First-principles data

Calculations on SrZn<sub>2</sub>Sb<sub>2</sub> in P-3m1, trigonal with PBEsol yield a volume of 26.5 Å³/atom. As measured, it has a volume of 27.06 Å³/atom (diffraction).
Calculations on AlBN2 in P3m1 (-1.2% biaxial strain in the (10-10) plane) with PET-OMat-S (machine-learned potential) yield an energy relative to the unstrained cell of 4.075 meV/atom and a mean in-plane stress, positive in tension of -6.329 GPa.
With PBE, we obtain for InB<sub>3</sub>N<sub>4</sub> in P-43m, cubic (under biaxial strain of -0.75% in the (001) plane) an energy relative to the unstrained cell of 1.464 meV/atom and a mean in-plane stress, positive in tension of -3.652 GPa.
Calculations on β-NaN<sub>3</sub> with SevenNet-l3i5+D3(BJ) (machine-learned potential) yield a volume of 14.5 Å³/atom.
With MACE-MPA-0 (machine-learned potential), we obtain for MgSnO2 in R3m a volume of 15.6 Å³/atom.
With PBE, we obtain for RuAgRh2 in P3m1 (on the lattice of RuAgCu2) a density of states within about 0.2 eV of the Fermi level of 1.329 states/eV per atom and a mean Fermi velocity of 3.063 10⁵ m/s.
With r²SCAN, we obtain for ordered Hf<sub>0.5</sub>Ti<sub>0.5</sub>Si<sub>2</sub> in F222, orthorhombic a lowest optical phonon at the zone centre (negative if imaginary) of 161.4 cm⁻¹.
With PBEsol, we obtain for HfZrTi<sub>2</sub>N<sub>4</sub> in P4/mmm, tetragonal a lattice constant a of 3.109 Å, a lattice constant c of 8.760 Å, a density of 8.264 g/cm³ and a mean distance to the nearest neighbour of 2.181 Å.